DFT results

cubic lead(II) titanate was studied in r2SCAN, where its a-axis lattice constant equals 3.940 Å, its volumetric mass density equals 8.230 g/cm³ and its average distance from each atom to its closest neighbor equals 2.133 Å. In the lab, it shows a = 3.964 Å (cubic perovskite, cubic phase). In the lab, PbTiO3 (macedonite, tetragonal, P4mm) shows a density of 7.82 g/cm³ (natural mineral).
W2Mo2SSe7 (space group Cm) (+1.5% biaxial strain in the (100) plane) was studied in HSE06@PBE, where its calculated bandgap equals 1.20 eV.
Sn2Ge5Se7 (space group C2/m, no. 12) (uniaxially strained by -1% along [001]) was studied in PBEsol, where its E_strained − E_unstrained equals 0.455 meV/atom and its uniaxial stress σ (positive in tension) equals -0.586 GPa.
Within PBEsol, GaYScN3 (space group P3m1, no. 156) is found to have a volumetric mass density of 5.860 g/cm³, an average distance from each atom to its closest neighbor of 2.239 Å, an a-axis lattice constant of 3.233 Å, a length of lattice vector c of 7.690 Å and an average distance from the Y site to its 6 nearest neighbors of 2.346 Å.
Within r2SCAN, Ga2NP (space group P3m1, no. 156) is found to have a density of states within about 0.2 eV of the Fermi energy of 0.058 states/eV per atom.
In2Ca3As4 (space group Pnnm, no. 58) (biaxial ε_∥ = -3%, (010) plane) was studied in PBEsol, where its first-shell As bond distance (max.) equals 3.194 Å and its strain component in the direction normal to (010) equals 1.889 %.
ordered MnSe0.25Te0.75 (space group P4mm, no. 99) (biaxial ε_∥ = +0.5%, (001) plane) was studied in rev-vdW-DF2, where its strain component in the direction normal to (001) equals -0.437 %.
Within PET-OMAD-S (machine-learned potential), Ga3P2Sb (space group P3m1) is found to have a G_H of 35.54 GPa, a VRH Young's modulus of 90.39 GPa, a stiffness matrix element C11 of 115.0 GPa, a stiffness matrix element C12 of 42.72 GPa, a stiffness matrix element C13 of 35.31 GPa and a stiffness matrix element C33 of 137.6 GPa.
Within PBE+D3(BJ), MoWS3Te (space group P3m1, no. 156) is found to have a calculated minimum vertical band gap of 0.821 eV.
ZrHfGeSiO8 (space group I-4, no. 82) was studied in LDA (remark: doubtful), where its m_h* (harmonic average over directions) equals 1.514 m0.
perovskite VYO3 (space group Pnma, no. 62) (input space group Pnma, No. 62) was studied in PBEsol, where its density of states within about 0.4 eV of the Fermi energy equals 0.477 states/eV per atom, its spin polarization near the Fermi level equals 97.20 % and its largest on-site spin moment equals 1.769 μB. In the lab, it shows an ordered moment of 1.72 μB (low-temperature perovskite phase (below 75 K), single crystal, for V, neutron diffraction magnetic refinement).
Hf2CoNi3Si4 (space group C222) (-0.75% biaxial strain in the (100) plane) was studied in PBE, where its a-axis lattice constant equals 5.327 Å, its lattice constant b equals 9.630 Å, its length of lattice vector c equals 5.251 Å, its volumetric mass density equals 8.685 g/cm³, its average distance from each atom to its closest neighbor equals 2.371 Å and its shortest bond length from Ni to its first coordination sphere equals 2.252 Å.
Within MACE-MPA-0 (machine-learned potential), SnMg2SiO6 (space group R3, no. 146) is found to have a formation enthalpy of -2.51 eV per atom.
Within PBE, ZnGeN2 (space group R3m) is found to have a compression modulus of 145 GPa.
Within r2SCAN, body-centered cubic molybdenum is found to have a compression modulus of 274 GPa. In the lab, Mo (Im-3m) shows a bulk modulus of 262 GPa (bcc, 298 K, from elastic constants).
Cu2LaGdGe4 (space group Immm, no. 71) was studied in PBE+U, where its a-axis lattice constant equals 4.376 Å, its lattice constant b equals 8.644 Å and its length of lattice vector c equals 16.68 Å.
Within PBE, wurtzite Si0.5Ge0.5 is found to have a formation enthalpy of 0.04 eV per atom.
Within r²SCAN+rVV10, a 2D sheet of GeSe (germanium(II) selenide) is found to have a CBM depth below vacuum of 4.23 eV.
Mg8S4Se3Te (space group P3m1, no. 156) (biaxial ε_∥ = +1.5%, (0001) plane) was studied in PBE, where its m_h* (harmonic average over directions) equals 0.497 m0, its E_strained − E_unstrained equals 3.058 meV/atom and its mean in-plane normal stress in the tension-positive convention equals 1.265 GPa.
Within MACE-MPA-0 (machine-learned potential), ordered AlAs0.5Sb0.5 (space group P-4m2, no. 115) (cell parameters taken from Ga2AsSb) is found to have a stiffness matrix element C44 of 37.25 GPa, a ν_VRH of 0.283, a polycrystalline P-wave velocity of 4.890 km/s, a polycrystalline shear wave velocity of 2.690 km/s and a Debye temperature from elastic constants of 298.6 K.
Within HSE06@PBE, Ge5SiN8 (space group I-4) (+1% biaxial strain in the (001) plane) is found to have a calculated minimum vertical band gap of 3.721 eV.
Within r²SCAN+rVV10, Sn2ZnMgO6 (space group R3, no. 146) is found to have a m_h* (harmonic average over directions) of 2.050 m0, a G_H of 71.35 GPa, a VRH Young's modulus of 187.7 GPa, a stiffness matrix element C11 of 314.9 GPa and a stiffness matrix element C12 of 146.7 GPa.
ZrPtSn (space group F-43m) was studied in r2SCAN, where its lowest zone-centre optic mode frequency (negative when imaginary) equals 165.3 cm⁻¹, its direction-averaged optical dielectric constant equals 15.59, its n_avg (long-wavelength limit, mean over directions) equals 3.949 and its birefringence n_∥ − n_⊥ relative to the optic axis equals 0.000.
SiIn (space group Fm-3m) was studied in PET-MAD-S 1.6 (machine-learned potential), where its total energy with respect to the I-4m2 structure equals 15.36 meV/atom.
Within PET-MAD-S 1.6+D3(BJ) (machine-learned potential), β-BiI (space group C2/m) (+1.2% biaxial strain in the (100) plane) is found to have an E_strained − E_unstrained of 0.931 meV/atom and a mean in-plane normal stress in the tension-positive convention of 0.313 GPa.
CsCeO2 (space group P4/mmm) was studied in rSCAN, where its avg. Fermi velocity v_F equals 1.313 10⁵ m/s and its largest on-site spin moment equals 0.515 μB.
Within r2SCAN, AlTi3Si2 (space group P6_3/mmc, no. 194) is found to have a density of states within about 0.4 eV of the Fermi energy of 0.515 states/eV per atom.
Lu3Sc2N5 (space group R-3m) was studied in PBE (remark: doubtful: the gap is so narrow that the bands may be crossed or inverted), where its calculated minimum vertical band gap equals 0.812 eV.
TiZrHf2S8 (space group P2/m, no. 10) was studied in PBE+D3(BJ), where its a-axis lattice constant equals 6.161 Å, its lattice constant b equals 3.560 Å, its length of lattice vector c equals 11.37 Å, its volumetric mass density equals 5.012 g/cm³, its average distance from each atom to its closest neighbor equals 2.498 Å and its angle β between the conventional lattice vectors a and c equals 90.05 degrees.
AlGaAsSb (space group R3m, no. 160) (uniaxially strained by +0.5% along [0001]) was studied in PBEsol, where its atomic volume equals 25.8 Å³/atom.
Al3As2Sb (space group Imm2, no. 44) was studied in PBE, where its formation enthalpy equals -0.36 eV per atom.
Within TPSS, YNbO4 (space group P-4m2) is found to have a calculated bandgap of 1.75 eV. As measured, YNbO4 (monoclinic fergusonite, C2/c) has a band gap of 4.55 eV (powder, UV-vis diffuse reflectance).